Calculated properties

[HSE] Ca1 I6 Th2 (P-3m1, no. 164): calculated band-gap energy = 0.75 eV
[HSE] Cl4 Pd1 Sr1 (I4/mcm, no. 140): calculated band-gap energy = 2.50 eV
[r²SCAN] Ag6 Li7 Ti2 (P-3m1, no. 164): calculated band-gap energy = 0.00 eV
[HSE] Au1 Br6 Cs2 Lu1 (Fm-3m, no. 225): calculated band-gap energy = 2.67 eV
[HSE] As2 Cd1 P2 (P2_1/c, no. 14): calculated band-gap energy = 0.84 eV
[HSE] Li2MgZnAs2 (P-4m2): calculated band-gap energy = 1.80 eV
[GW (G₀W₀@HSE06)] barium hexafluoroplatinate (BaPtF6) (R-3, no. 148): calculated band-gap energy = 7.42 eV
[r²SCAN+U] Li3 O4 U1 (I4/mmm, no. 139): calculated band-gap energy = 2.32 eV
[r²SCAN] Li2LuYO4 (I-4m2): calculated band-gap energy = 4.74 eV
[DD-r²SCANH with spin-orbit coupling] Rb3AuSn2O3 (P-3m1): calculated band-gap energy = 2.29 eV
[HSE] As2 Cd1 La1 Li1 (P-3m1, no. 164): calculated band-gap energy = 0.43 eV
[HSE] Cu1 K1 La2 S4 (C2/m, no. 12): calculated band-gap energy = 0.75 eV
[r²SCAN] rhodium trioxide (RhO3) (R-3c, no. 167): calculated band-gap energy = 0.00 eV
[r²SCANh] F8 V3 (C2/m, no. 12): calculated band-gap energy = 0.58 eV
[DD-r²SCANH with spin-orbit coupling] Cu1 F1 S1 Sr1 (P4/nmm, no. 129): calculated band-gap energy = 3.56 eV; vs experiment: band gap = 3.1 eV
[r²SCAN] Fe5 Li3 O9 (P2_1, no. 4): calculated band-gap energy = 1.47 eV
[r²SCAN] Nb1 Rh1 Sn1 (F-43m, no. 216): calculated band-gap energy = 0.87 eV
[r²SCAN] Li2BiO3 (C2): calculated band-gap energy = 1.51 eV
[HSE] Ca4 Mn1 O5 (R-3m, no. 166): calculated band-gap energy = 4.31 eV
[HSEsol] K1 P1 Sn1 (R-3m, no. 166): calculated band-gap energy = 1.35 eV
[HSE] Br1 Cl2 Pb1 Rb1 (P4/mbm, no. 127): calculated band-gap energy = 2.65 eV
[r²SCAN+rVV10] Ba1 Ge1 Mg1 (P4/nmm, no. 129): calculated band-gap energy = 0.00 eV
[DD-r²SCANH with spin-orbit coupling] NaReO4 (I41/a): calculated band-gap energy = 7.31 eV
[HSE] Ba3 O8 Ta1 V1 (P-3, no. 147): calculated band-gap energy = 5.22 eV
[DD-r²SCANH with spin-orbit coupling] Au1 F1 Sr1 (P4/nmm, no. 129): calculated band-gap energy = 1.30 eV
[r²SCAN+rVV10] O6 Ru1 Sc1 Sr2 (P2_1/c, no. 14): calculated band-gap energy = 0.77 eV
[HSE] K2 Si8 Sr3 (R-3m, no. 166): calculated band-gap energy = 1.66 eV
[r²SCAN] Fe2 Ir1 Ta1 (F-43m, no. 216): calculated band-gap energy = 0.00 eV
[GGA-PBE] Heusler TmAu2In (Fm-3m, no. 225) (remark: 4f levels left out): calculated band-gap energy = 0.00 eV
[r²SCANh] N1 Na1 Zn1 (Cmme, no. 67): calculated band-gap energy = 2.01 eV
[HSE] Cu2 Mo1 O5 (Cm, no. 8): calculated band-gap energy = 2.98 eV
[GGA-PBE] K2 Mn1 Te2 (Ibam, no. 72): calculated band-gap energy = 1.86 eV